Ga6N5As in R32, No. 155 by rVV10 -> cell volume per atom 16.4 Å3/atom
Hg2Ta in Cmmm, No. 65 by DFT-PBEsol -> cell volume per atom 19.4 Å3/atom
HoRu2Ge2 in I4/mmm by DFT-PBEsol -> cell volume per atom 17.4 Å3/atom
rutile niobium dioxide by DFT (LDA) -> cell volume per atom 11.4 Å3/atom; vs expt.: NbO2 (I41/a): volume = 11.72 Å³/atom (diffraction)